First-principles data

Formula, Symmetry, expt., Functional, Volume [Å³ per atom]
Mn2B5, "P6_3/mmc, #194", -, DFT (r2SCAN), 7.4
ilmenite TiSnO3, -, -, DFT (r2SCAN), 16.1
MnCrBO4, "Pnma, #62", -, r2SCAN+U, 9.7
Ag3InHfO5, "Cmc2_1, #36", -, DFT (r2SCAN), 15.0
Sr2YCoO5, "Pbcm, #57", -, r2SCAN+U, 13.9
HfTiON2, "Ibca, #73", -, r2SCANh, 11.5
BiNbSe4, P21/c, -, r2SCAN+rVV10, 26.9
Co2B2O3Se3, "P1, #1", -, r2SCAN+rVV10, 14.3
Ba2PtSiO6, "C2/c, #15", -, DFT (r2SCAN), 15.0
Ti2RuO, "Pmm2, #25", -, DFT (r2SCAN), 12.5
MgTi2Au, "P4/nmm, #129", -, DFT (r2SCAN), 18.0
Ti3PtP2, Pmn21, -, r2SCAN+rVV10, 14.5
Na2Ni2(SO4)3, "C2/c, #15", -, r2SCAN+U, 12.3
CsCoO2, "I-42d, #122", -, hybrid DFT (HSE06), 17.8
YFe2IrB2, "R-3m, #166", -, DFT (r2SCAN), 12.2
NaAg5In2Ge2O10, "C2/m, #12", -, DFT (r2SCAN), 13.2
HfMoRu, "P4mm, #99", -, DFT (r2SCAN), 16.4
FeSbO3, Cmc21, -, r2SCAN+U, 13.7
Sn3Ge5, P-1, -, DFT (r2SCAN), 27.2
YMnScAlO6, "P31m, #157", -, DFT (r2SCAN), 11.2
Nb3N4, C2/m, -, DFT (r2SCAN), 11.7
LaAlSi, I41md, -, DFT (r2SCAN), 23.0
CuV2O6, C2, -, r2SCAN+U, 15.5
GeW2O6, "P2_1/m, #11", -, DFT (r2SCAN), 14.4
Co7TaO12, "R3, #146", -, r2SCAN+U, 9.7
Cu3RuO4, C2/m, -, r2SCANh, 11.8
Ag3PdGaO4, P-3m1, -, DFT (r2SCAN), 13.2
Hf2Ta4VW6, R-3m, -, DFT (r2SCAN), 17.7
PtMoO5, "P2_1/c, #14", -, r2SCAN+rVV10, 11.3
YInHfTe5, "Pm, #6", -, r2SCAN+rVV10, 34.5
SrNb2O5, "Cmmm, #65", -, r2SCAN+rVV10, 12.3
omega-Ti, -, Ti (P63/mmc): volume = 17.64 Å³/atom (diffraction), DFT (r2SCAN), 17.1